Calculated properties

[PBEsol] SiGe [P3m1, no. 156]: calculated band gap = 0.17 eV; vs measured: Si0.5Ge0.5 (alloy, amorphous): optical gap 1.45 eV (film, hydrogenated a-Si,Ge:H, about 50 at.% Ge, glow discharge, Tauc plot)
[r2SCAN] KLiTaNbO₆ [R3, no. 146]: calculated band gap = 3.30 eV
[HSE06@PBE] KLiSe₂ (potassium lithium selenide) [P6₃/mmc, no. 194]: calculated band gap = 1.62 eV
[LDA] Fe₇Pd intermetallic [Im-3m, no. 229]: calculated band gap = 0.00 eV
[WC] GaAl₄P₄As [R3m, no. 160]: calculated band gap = 1.29 eV
[HSEsol] InB₂N₃ [C2/m, no. 12]: calculated band gap = 1.15 eV
[PBE+D3] zinc-blende BP [F-43m]: calculated band gap = 1.22 eV; vs measured: band gap 2.0 eV (300 K)
[LDA] MnGa intermetallic [Pm-3m, no. 221] (remark: not the ground state): calculated band gap = 0.00 eV